Q: What does vdW-DF-cx give for rhombohedral Bi2Te3 [R-3m, no. 166]?
A: The longitudinal sound velocity is 2.75 km/s, the speed of sound (shear) is 1.61 km/s and the Debye temp. is 157 K.
Experimentally, it has a longitudinal speed of sound of 2600 m/s (bulk reference value), a transverse speed of sound of 1.55 km/s (polycrystal, 300 K, resonant ultrasound) and a Debye temperature of 155.5 K.

Task: estimate the SCAN result for zinc-blende AlP [F-43m].
Answer: longitudinal sound velocity 8.27 km/s, speed of sound (shear) 4.72 km/s and Debye temp. 566 K
In the lab, it shows a Debye temperature of 687 K (300 K).

Task: estimate the vdW-DF2 result for In [I4/mmm].
Answer: longitudinal sound velocity 1.99 km/s, speed of sound (shear) 0.636 km/s and Debye temp. 61.9 K
When In (I4/mmm) is measured, the longitudinal speed of sound is 2.5 km/s, the transverse speed of sound is 0.74 km/s (293 K) and the Debye temperature is 108 K (compiled low-temperature limit).

Task: estimate the RPBE result for hcp Co [P63/mmc, no. 194].
Answer: longitudinal sound velocity 6.07 km/s, speed of sound (shear) 3.30 km/s and Debye temp. 489 K
In experiments on it, the longitudinal speed of sound is 5798 m/s (hcp, polycrystal), the transverse speed of sound is 3.04 km/s (polycrystal) and the Debye temperature is 443 K (0 to 4.5 K, calorimetric).

Task: estimate the PBE result for RuIn3 intermetallic [P42/mnm, no. 136].
Answer: longitudinal sound velocity 4.29 km/s, speed of sound (shear) 2.45 km/s and Debye temp. 283 K
Experiment gives RuIn3 (P42/mnm) a Debye temperature of 258 K (single crystal, calorimetric, specific heat).

Q: What does r²SCAN give for yttrium boride (YB6) [Pm-3m, no. 221]?
A: The longitudinal sound velocity is 8.83 km/s, the speed of sound (shear) is 4.75 km/s and the Debye temp. is 670 K.
Measurements on it find a Debye temperature of 570 K (diffraction, x-ray).

Task: estimate the vdW-DF-cx result for HfRh [Pm-3m].
Answer: longitudinal sound velocity 4.05 km/s, speed of sound (shear) 1.30 km/s and Debye temp. 155 K
When HfRh (phase not stated) is measured, the Debye temperature is 270 K (calorimetric, annealed 3 h at 1600 °C, low-temperature specific heat).

Q: What does PBE give for PtAs2 [Pa-3]?
A: The longitudinal sound velocity is 4.91 km/s, the speed of sound (shear) is 2.86 km/s and the Debye temp. is 354 K.
When it is measured, the Debye temperature is 325 K (approximate).

Task: estimate the vdW-DF3-opt2 result for lithium aluminum oxide (LiAlO2) [P41212, no. 92].
Answer: longitudinal sound velocity 7.98 km/s, speed of sound (shear) 4.44 km/s and Debye temp. 669 K
In experiments on LiAlO2 (phase not stated), the Debye temperature is 676 K (calorimetric, low-temperature heat capacity).

Task: estimate the rev-vdW-DF2 result for zinc blende InP [F-43m, no. 216].
Answer: longitudinal sound velocity 4.69 km/s, speed of sound (shear) 2.56 km/s and Debye temp. 284 K
Measurements on InP (F-43m) find a longitudinal speed of sound of 5.13 km/s, a transverse speed of sound of 3.08 km/s and a Debye temperature of 422 K (300 K, calorimetric).

Q: What does LDA give for alpha-NbO2 [I41/a, no. 88]?
A: The longitudinal sound velocity is 7.53 km/s, the speed of sound (shear) is 3.68 km/s and the Debye temp. is 545 K.
When it is measured, the longitudinal speed of sound is 7.832 km/s (tetragonal, 296 K, Hill average from single-crystal constants, ultrasonic pulse), the transverse speed of sound is 4.069 km/s (tetragonal, 298 K, Hill average from single-crystal constants, ultrasonic pulse) and the Debye temperature is 594.8 K (tetragonal, 296 K, from elastic constants, Hill average of measured single-crystal constants).

Q: What does PBEsol give for Yb [Fm-3m, no. 225]?
A: The longitudinal sound velocity is 2.04 km/s, the speed of sound (shear) is 1.14 km/s and the Debye temp. is 103 K.
Experimentally, Yb (fcc, Fm-3m) has a longitudinal speed of sound of 1820 m/s. Experimentally, Yb (phase not stated) has a Debye temperature of 120 K (low-temperature limit, approximate).

Q: What does vdW-DF-cx give for D019 Sc3In?
A: The longitudinal sound velocity is 5.16 km/s, the speed of sound (shear) is 3.00 km/s and the Debye temp. is 352 K.
As measured, it has a Debye temperature of 343 K (from elastic constants, sound velocity).

Task: estimate the revTPSS result for rutile MnF2 [P42/mnm, no. 136].
Answer: longitudinal sound velocity 5.65 km/s, speed of sound (shear) 2.59 km/s and Debye temp. 356 K
In experiments on it, the longitudinal speed of sound is 5.71 km/s (rutile, polycrystal), the transverse speed of sound is 2.841 km/s (rutile, 300 K, Hill average of single-crystal constants, pulse ultrasonic) and the Debye temperature is 367 K (rutile, from elastic constants).

Task: estimate the LDA result for ytterbium iron oxide (YbFe2O4) [R-3m, no. 166].
Answer: longitudinal sound velocity 5.43 km/s, speed of sound (shear) 2.52 km/s and Debye temp. 373 K

Q: What does optB88-vdW give for Nd2Zr2O7 [Fd-3m]?
A: The longitudinal sound velocity is 6.77 km/s, the speed of sound (shear) is 3.78 km/s and the Debye temp. is 519 K.
Experiment gives Nd2Zr2O7 (Fd-3m) a Debye temperature of 514 K (pyrochlore, powder, calorimetric, heat capacity).

Q: What does vdW-DF3-opt2 give for CsCl-type TlBr?
A: The longitudinal sound velocity is 2.31 km/s, the speed of sound (shear) is 1.21 km/s and the Debye temp. is 129 K.
When it is measured, the longitudinal speed of sound is 2.139 km/s (CsCl type, single crystal, 300 K, Hill average of single-crystal constants, ultrasonic pulse), the transverse speed of sound is 1.096 km/s (CsCl type, single crystal, 298 K, Hill average of single-crystal constants, ultrasonic pulse) and the Debye temperature is 114 K (from elastic constants).

Q: What does vdW-DF3-opt2 give for B20 PdGa?
A: The longitudinal sound velocity is 4.61 km/s, the speed of sound (shear) is 2.32 km/s and the Debye temp. is 315 K.

Task: estimate the BLYP result for Nb2CAs MAX phase.
Answer: longitudinal sound velocity 6.58 km/s, speed of sound (shear) 3.79 km/s and Debye temp. 505 K
Measurements on it find a Debye temperature of 520 K (211 MAX phase, calorimetric).

Task: estimate the r2SCAN+D3 result for α-Al2O3 [R-3c].
Answer: longitudinal sound velocity 11.0 km/s, speed of sound (shear) 6.48 km/s and Debye temp. 1048 K
Experimentally, it has a longitudinal speed of sound of 10.88 km/s (295 K, Voigt-Reuss-Hill average of measured elastic constants), a transverse speed of sound of 6.25 km/s (ceramic, AD995 alumina, density 3.88 g/cm3) and a Debye temperature of 980 K (sapphire, single crystal, approximate value).

Task: estimate the optB86b-vdW result for 211 MAX phase Ti2AlC.
Answer: longitudinal sound velocity 8.57 km/s, speed of sound (shear) 5.36 km/s and Debye temp. 733 K
Experimentally, Ti2AlC (P63/mmc) has a longitudinal speed of sound of 8.525 km/s (polycrystal, ultrasonic speeds of sound), a transverse speed of sound of 5.423 km/s (polycrystal, resonant ultrasound spectroscopy) and a Debye temperature of 741 K (211 MAX phase, from elastic constants).

Task: estimate the rVV10 result for CsCl-type CsBr.
Answer: longitudinal sound velocity 2.69 km/s, speed of sound (shear) 1.53 km/s and Debye temp. 149 K
Experiment gives it a longitudinal speed of sound of 2.464 km/s (CsCl structure, polycrystal, derived from elastic constants and density, VRH average), a transverse speed of sound of 1.393 km/s (CsCl structure, polycrystal, derived from elastic constants and density, VRH average) and a Debye temperature of 125 K.

Q: What does r²SCAN give for Y-123 (Ba2YCu3O7)?
A: The longitudinal sound velocity is 5.76 km/s, the speed of sound (shear) is 3.19 km/s and the Debye temp. is 442 K.
In the lab, it shows a longitudinal speed of sound of 4.2 km/s (ceramic, 300 K), a transverse speed of sound of 2.6 km/s (ceramic, 300 K) and a Debye temperature of 440 K (specific heat).

Q: What does PBE+D3 give for cerium boride (CeB6) [Pm-3m, no. 221]?
A: The longitudinal sound velocity is 8.25 km/s, the speed of sound (shear) is 4.97 km/s and the Debye temp. is 738 K.
In the lab, it shows a Debye temperature of 747 K.